Simulation summary

Q: What does LDA (VWN) give for manganese monosilicide (space group No. 198) (on the lattice of RhSi)?
A: The D(E) averaged from about 0.2 eV below to about 0.2 eV above E<sub>F</sub> is 0.998 states/eV per atom, the spin polarisation in the vicinity of the Fermi level is -10.90 % and the highest spin moment of any atom is 1.303 μ_B.
As measured, unstrained MnSi (B20, P213) has an ordered moment of 0.4 μB (for Mn, approximate, low-temperature helical phase).

Q: What does LDA give for Pt<sub>3</sub>Se<sub>4</sub>Te<sub>2</sub> (space group No. 12) (at 1.5 GPa) (remark: doubtful)?
A: The D(E) averaged from about 0.2 eV below to about 0.2 eV above E<sub>F</sub> is 0.310 states/eV per atom.

Task: estimate the PBE result for Ag (space group Im-3m).
Answer: D(E) averaged from about 0.2 eV below to about 0.2 eV above E<sub>F</sub> 0.288 states/eV per atom, average electron speed at the Fermi level 13.66 10⁵ m/s, elastic constant C<sub>11</sub> 84.67 GPa, elastic constant C<sub>12</sub> 93.76 GPa and elastic constant C<sub>44</sub> 54.08 GPa

Q: What does SCAN give for Heusler MnRu2Si (space group Fm-3m) (remark: not the ground state)?
A: The D(E) averaged from about 0.2 eV below to about 0.2 eV above E<sub>F</sub> is 0.529 states/eV per atom, the average electron speed at the Fermi level is 3.366 10⁵ m/s, the spin polarisation in the vicinity of the Fermi level is 93.74 % and the highest spin moment of any atom is 3.143 μ_B.

Q: What does LDA give for LaSr (space group No. 221)?
A: The D(E) averaged from about 0.2 eV below to about 0.2 eV above E<sub>F</sub> is 1.675 states/eV per atom, the average electron speed at the Fermi level is 2.706 10⁵ m/s and the energy relative to the Cmmm phase is 61.90 meV atom⁻¹.

Q: What does WC give for NiCo<sub>2</sub>FeB<sub>2</sub> (space group No. 8)?
A: The D(E) averaged from about 0.2 eV below to about 0.2 eV above E<sub>F</sub> is 1.054 states/eV per atom, the spin polarisation in the vicinity of the Fermi level is -44.76 % and the highest spin moment of any atom is 1.828 μ_B.

Task: estimate the r2SCAN result for InRhLi<sub>2</sub> (space group No. 216) (on the lattice of Li2AgIn).
Answer: D(E) averaged from about 0.2 eV below to about 0.2 eV above E<sub>F</sub> 0.388 states/eV per atom and average electron speed at the Fermi level 7.110 10⁵ m/s

Q: What does PBE give for LuNi2B2C (space group I4/mmm)?
A: The D(E) averaged from about 0.2 eV below to about 0.2 eV above E<sub>F</sub> is 0.492 states/eV per atom.

Task: estimate the PBE result for SRO (space group No. 74).
Answer: D(E) averaged from about 0.2 eV below to about 0.2 eV above E<sub>F</sub> 0.411 states/eV per atom, spin polarisation in the vicinity of the Fermi level -38.12 % and highest spin moment of any atom 1.264 μ_B
Measurements on SrRuO3 (Pnma) find an ordered moment of 1.4 μB (for Ru, neutron powder diffraction).

Q: What does WC give for SnCoCuAg (space group No. 216) (at 5 GPa)?
A: The D(E) averaged from about 0.2 eV below to about 0.2 eV above E<sub>F</sub> is 0.692 states/eV per atom, the average electron speed at the Fermi level is 4.741 10⁵ m/s and the spin polarisation in the vicinity of the Fermi level is -17.61 %.

Task: estimate the revPBE result for B2 CdAu (+1% biaxial strain in the (110) plane, other dimensions held).
Answer: D(E) averaged from about 0.2 eV below to about 0.2 eV above E<sub>F</sub> 0.250 states/eV per atom and average electron speed at the Fermi level 15.09 10⁵ m/s

Task: estimate the rVV10 result for CoNi2Si6 (space group P-3m1) (+4.5% shear strain between [1-100] and [0001]).
Answer: D(E) averaged from about 0.2 eV below to about 0.2 eV above E<sub>F</sub> 0.225 states/eV per atom

Q: What does PBE give for hexagonal NiSe (space group P63/mmc)?
A: The D(E) averaged from about 0.2 eV below to about 0.2 eV above E<sub>F</sub> is 0.630 states/eV per atom and the average electron speed at the Fermi level is 4.150 10⁵ m/s.

Q: What does PBEsol give for hcp cobalt?
A: The D(E) averaged from about 0.2 eV below to about 0.2 eV above E<sub>F</sub> is 0.849 states/eV per atom, the average electron speed at the Fermi level is 3.723 10⁵ m/s, the spin polarisation in the vicinity of the Fermi level is -61.12 % and the highest spin moment of any atom is 1.587 μ_B.
Experimentally, it has an ordered moment of 1.71 μB (powder, for Co).

Q: What does r2SCAN give for NbSrAsS<sub>6</sub> (space group No. 149) (remark: doubtful)?
A: The D(E) averaged from about 0.2 eV below to about 0.2 eV above E<sub>F</sub> is 0.175 states/eV per atom.

Q: What does PBE give for BiFePb<sub>2</sub>O<sub>6</sub> (space group No. 225) (remark: not the ground state; doubtful)?
A: The D(E) averaged from about 0.2 eV below to about 0.2 eV above E<sub>F</sub> is 0.153 states/eV per atom and the spin polarisation in the vicinity of the Fermi level is -78.31 %.

Task: estimate the PBE result for NbZrC (space group No. 10) (on the lattice of TaNbC).
Answer: D(E) averaged from about 0.2 eV below to about 0.2 eV above E<sub>F</sub> 0.688 states/eV per atom

Q: What does PBE+D3(BJ) give for 2H-TaS2 (space group P63/mmc)?
A: The D(E) averaged from about 0.2 eV below to about 0.2 eV above E<sub>F</sub> is 0.740 states/eV per atom, the Drude plasma energy ħω_p averaged over directions is 3.175 eV, the basal-plane Drude plasma energy ħω_p is 3.747 eV, the bulk resistivity × MFP, directional mean is 15.39 10⁻¹⁶ Ω m² and the in-plane ρ<sub>0</sub> × λ (⊥ c) is 11.05 10⁻¹⁶ Ω m².
Experimentally, it has a plasma energy of 2.98 eV (roughly, in the basal plane, from the integrated optical conductivity, on a single crystal).

Task: estimate the r2SCAN result for YbTiWO6 (space group P4mm).
Answer: D(E) averaged from about 0.2 eV below to about 0.2 eV above E<sub>F</sub> 0.673 states/eV per atom

Q: What does rSCAN give for cubic trivanadium silicide?
A: The D(E) averaged from about 0.2 eV below to about 0.2 eV above E<sub>F</sub> is 1.445 states/eV per atom.

Task: estimate the WC result for WC-type niobium nitride (space group No. 187).
Answer: D(E) averaged from about 0.2 eV below to about 0.2 eV above E<sub>F</sub> 0.116 states/eV per atom

Task: estimate the RPBE result for ordered Cd<sub>0.5</sub>Hg<sub>0.5</sub>S<sub>0.5</sub>Te<sub>0.5</sub> (space group No. 123).
Answer: D(E) averaged from about 0.2 eV below to about 0.2 eV above E<sub>F</sub> 0.282 states/eV per atom and average electron speed at the Fermi level 6.275 10⁵ m/s

Task: estimate the LDA result for Al<sub>2</sub>Ga<sub>2</sub>N<sub>3</sub>As (space group No. 8) (+3% biaxial strain in the (010) plane, other dimensions held).
Answer: D(E) averaged from about 0.2 eV below to about 0.2 eV above E<sub>F</sub> 0.078 states/eV per atom, ΔE vs. the undeformed cell 22.26 meV atom⁻¹ and average in-plane stress (tensile positive) 8.618 GPa

Task: estimate the PBEsol result for zirconium nitride (space group No. 194) (-1% uniaxial strain along [0001]).
Answer: D(E) averaged from about 0.2 eV below to about 0.2 eV above E<sub>F</sub> 0.351 states/eV per atom, average electron speed at the Fermi level 4.670 10⁵ m/s, ΔE vs. the undeformed cell 2.109 meV atom⁻¹ and applied uniaxial stress (σ > 0 for tension) -5.343 GPa

Q: What does r2SCAN give for dyscrasite (Ag<sub>3</sub>Sb) (space group No. 25) (-1% uniaxial strain along [001])?
A: The D(E) averaged from about 0.2 eV below to about 0.2 eV above E<sub>F</sub> is 0.276 states/eV per atom, the average electron speed at the Fermi level is 9.531 10⁵ m/s, the ΔE vs. the undeformed cell is 0.269 meV atom⁻¹ and the applied uniaxial stress (σ > 0 for tension) is -0.452 GPa.

Task: estimate the LDA result for MnGeSSe (space group No. 6).
Answer: D(E) averaged from about 0.2 eV below to about 0.2 eV above E<sub>F</sub> 0.315 states/eV per atom, spin polarisation in the vicinity of the Fermi level 5.52 % and highest spin moment of any atom 4.088 μ_B

Q: What does LDA give for TaRhCo2 (space group P4/mmm)?
A: The D(E) averaged from about 0.2 eV below to about 0.2 eV above E<sub>F</sub> is 0.853 states/eV per atom and the average electron speed at the Fermi level is 3.171 10⁵ m/s.

Task: estimate the PBEsol result for TlCuTiN2 (space group P-4m2).
Answer: D(E) averaged from about 0.2 eV below to about 0.2 eV above E<sub>F</sub> 0.208 states/eV per atom

Q: What does r2SCAN give for CoW<sub>2</sub> (space group No. 69)?
A: The D(E) averaged from about 0.2 eV below to about 0.2 eV above E<sub>F</sub> is 0.506 states/eV per atom and the average electron speed at the Fermi level is 5.045 10⁵ m/s.

Q: What does LDA give for Mn<sub>3</sub>CoFe<sub>3</sub> (space group No. 8) (-1% biaxial strain in the (100) plane) (remark: doubtful)?
A: The D(E) averaged from about 0.2 eV below to about 0.2 eV above E<sub>F</sub> is 1.490 states/eV per atom.

Task: estimate the PBE result for Ru<sub>2</sub>MoNb (space group No. 123) (-0.75% biaxial strain in the (100) plane).
Answer: D(E) averaged from about 0.2 eV below to about 0.2 eV above E<sub>F</sub> 1.089 states/eV per atom

Task: estimate the LDA result for lithium antimonide (space group No. 123).
Answer: D(E) averaged from about 0.2 eV below to about 0.2 eV above E<sub>F</sub> 0.448 states/eV per atom and average electron speed at the Fermi level 5.620 10⁵ m/s